First-principles data

Task: estimate the r2SCAN+rVV10 with independent particles and HSE06's gap, where absorption reaches 1 per μm result for Hg2GeSe4 (I-4) (gap: HSE06, wavelength: 589, thickness: 500).
Answer: optical absorption edge taken at α = 1 μm⁻¹ 1.29 eV

Task: estimate the r2SCAN+rVV10 result for the (11-20) surface of La2CoGaO6 (R-3).
Answer: semilocal EA 4.22 eV and ionization potential (semilocal DFT) 5.74 eV

Task: estimate the r²SCAN result for As2 Fe1 O6 (P-31m, No. 162).
Answer: compression modulus 167 GPa

Q: What does r²SCAN give for C1 Ga3 N3 Si1 (Pm, No. 6)?
A: The volumetric mass density is 5.48 g/cm³, the signed distance to the hull of all other phases (positive above) is 52 meV per atom and the cohesion energy is 4.99 eV per atom.

Q: What does r2SCAN+rVV10 give for Ag1 Br4 Sb1 (C2/c, No. 15)?
A: The exfoliation energy is 14.2 meV/Å^2.

Task: estimate the r2SCAN+rVV10 result for the (101) Ga1 Ni1 Y1 surface (Pnma, No. 62) (non-spin-polarized).
Answer: surface energy σ 1.35 J m-2

Q: What does GGA-PBEsol give for Ru1 Sc2 (Fd-3m, No. 227)?
A: The volumetric mass density is 5.73 g/cm³, the signed distance to the hull of all other phases (positive above) is 83 meV per atom and the D(E_F) is 0.71 per eV per atom.

Q: What does r²SCAN give for the (20-25) surface of Ca2Al3Ge (R-3m)?
A: The surface energy σ is 0.94 J m-2.

Q: What does r²SCAN give for Ga1 O4 Sb1 (Cmmm, No. 65)?
A: The volumetric mass density is 6.56 g/cm³, the signed distance to the hull of all other phases (positive above) is -99 meV per atom and the cohesion energy is 4.59 eV per atom.
Measurements on Ga1 O4 Sb1 (tetragonal, P42/mnm) find a density of 6.57 g/cm³ (powder, from lattice parameters, X-ray density).

Q: What does HSE give for CdZn4S5 (P3m1)?
A: The calculated bandgap energy is 2.58 eV.
In the lab, CdZn4S5 (alloy, F-43m) shows a band gap of 3.25 eV (film, 190 nm, optical absorption).

Q: What does r2SCANh give for RuSi2 (Cmce)?
A: The calculated bandgap energy is 1.24 eV.

Q: What does r²SCAN give for CsCl-type LaZn?
A: The average vacancy-set energy is 1.25 eV.

Task: estimate the G₀W₀@r2SCAN, with the vacuum from r2SCAN result for the (201) Ca3 Mg1 Te4 surface (Cmmm, No. 65) (remark: about 0.4 eV more on a face of like energy).
Answer: IP (G0W0) 5.69 eV and depth of the G0W0 quasiparticle conduction band edge below the vacuum level 2.81 eV

Q: What does r²SCAN give for In1 N1 Y3 (Pm-3m, No. 221)?
A: The shear modulus is 70 GPa and the Young's modulus (Y) is 167 GPa.

Q: What does HSE give for La1 O6 Rh1 Te1 (P-31c, No. 163)?
A: The formation energy per atom is -1.83 eV per atom.

Q: What does the study of a defect (r2SCAN, against HSE06's band edges, with one trapped carrier's self-interaction removed) give for Na_Y in Gd2S3-type Y2O3 (Pnma, No. 62)?
A: The formation energy of the defect with the Fermi level at mid-gap, under growth conditions that favour it is 0.19 eV.